Simulation summary

Zr2Ti2C3 (C2/m); r²SCAN with the coupling to phonons; r2SCAN electronic specific heat coefficient γ, including any spin-orbit correction 7.89 mJ/(mol K²)
Ti2WB2 (P4/mbm), (111) face; DFT (r2SCAN); γ_surf 3.27 J m-2
Mg4TeSe3 (Pmn21); DFT (r2SCAN); shear modulus G 16 GPa; Young's modulus 43 GPa
zinc orthogermanate (Zn2GeO4) (Pnma); hybrid DFT (HSE06); largest principal value of the lattice thermal conductivity tensor at 300 K (HSE06, phonon BTE) 14.59 W/m-K
CsSrBr3 (Pnma); DFT (r2SCAN); average volume per atom 41.1 Å³/atom
barium metavanadate (BaV2O6) (Pbcn); strained cells' stresses (r²SCAN); longitudinal elastic constant supplied to AMSET 111 GPa
Zr3HgO (Pm-3m), (110) face; DFT (PBEsol); WF 3.24 eV
TaV3 (Fm-3m), (100) face; DFT (PBEsol); γ_surf 2.71 J m-2
Ni4GaGe3 (Pmc21); DFT (r2SCAN); calculated band gap 0.00 eV
MgCdSi2As4 (I-4); r²SCAN+rVV10; calculated band gap 1.52 eV
Sc5NbN6 (C2/m); DFT (r2SCAN); E_f -2.06 eV per atom
Sr3TaAs3O (Pnma); r²SCAN's bands fitted to HSE06's (with spin-orbit coupling); HSE06+SOC band gap of the bands used 1.83 eV
luzonite-type InGa3N4; hybrid DFT (HSE06); calculated minimum direct band gap 2.14 eV [measured: InGa3N4 (alloy, P63mc): band gap = 2.55 eV (film, 105 nm, 295 K, optical transmission)]
Rb2GeP2 (Ibam); r²SCAN+rVV10; compression modulus 25 GPa
FeSi-type RuGe; r²SCAN+rVV10; average volume per atom 14.2 Å³/atom
lead nickel vanadate (PbNi2V2O8) (I41cd); r²SCAN+U; average volume per atom 12.1 Å³/atom
Ge3Te4 (R-3m), temperature: 300; Boltzmann equation in PET-MAD, on a structure that the potential relaxed and DFT didn't; average phonon broadening relative to mode frequency at 300 K from the BTE with a machine-learning force field 1.88 %; off-diagonal fraction κOD/κL at 300 K (phonon Boltzmann transport, MLFF) 5.89 %; τ_4ph⁻¹/τ_tot⁻¹ for heat-carrying phonons at T = 300 K (machine-learned potential, Boltzmann equation) 9.1 %; phonon MFP at 50% of cumulative κL at 300 K from the Boltzmann transport equation with an MLIP 16.7 nm
Y5Pt3 (P63/mcm); DFT (r2SCAN); magnetization M 0.00 μB/atom
HoPd5As (P4/mmm); linear response in r²SCAN; electron-phonon coupling parameter λel-ph 0.20
Cu2ZnSiTe2Se2 (C2); DFT (r2SCAN); compression modulus 62 GPa
SrAl4O7 (C2/c), (001) surface; DFT (r2SCAN); γ_surf 1.47 J m-2
TlYTe2 (R-3m); r²SCAN+rVV10; shear modulus G 22 GPa; Young's modulus 55 GPa
MgCdSe2 (P-4m2); DFT (r2SCAN); E_f -1.12 eV per atom
PbY3N2 (P63/mmc), (10-10) face; DFT (r2SCAN); WF 2.83 eV
TlCuThSe3 (Cmcm); AMSET (on r²SCAN's bands); electron drift mobility in the photodiode 5.6 cm2/V·s; μp in the photodiode 3.4 cm2/V·s
vanadyl molybdate (VMoO5) (P4/n); r²SCAN+U+rVV10 (remark: without scattering by spins); lattice thermal conductivity along the a axis at 300 K from the Boltzmann transport equation with r2SCAN+U 7.12 W/m-K; b-axis lattice thermal conductivity κl at T = 300 K from Boltzmann transport theory at the r²SCAN+U level 7.12 W/m-K; phonon thermal conductivity in the c direction at 300 K from the BTE with r2SCAN+U force constants 2.93 W/m-K; orientation-averaged κph at 300 K with all elements monoisotopic (Boltzmann transport, r2SCAN with a Hubbard U correction) 5.78 W/m-K; largest eigenvalue of κ_lat (r2SCAN+U, phonon BTE, T = 300 K) 7.12 W/m-K
InAsSe (P-1); hybrid DFT (HSE06); calculated band gap 0.34 eV
Sc3Bi2Se (Immm); DFT (r2SCAN); magnetization M 0.00 μB/atom
VMo2O6 (P42/mnm); r²SCAN, with a core hole; mean EB(O 1s) with the core hole included 529.53 eV; largest O 1s core-level shift between any two sites 0.11 eV
SrCu4Si3 (P4/mmm); DFT (r2SCAN); compression modulus 103 GPa
dimorphite (tetraarsenic trisulfide) (Pnma); TASK; calculated offset of the lowest direct gap above the band gap from the TASK meta-GGA 0.00 eV
Mn2FeGa3 (Cmce), (110) surface; DFT (r2SCAN); γ_surf 1.43 J m-2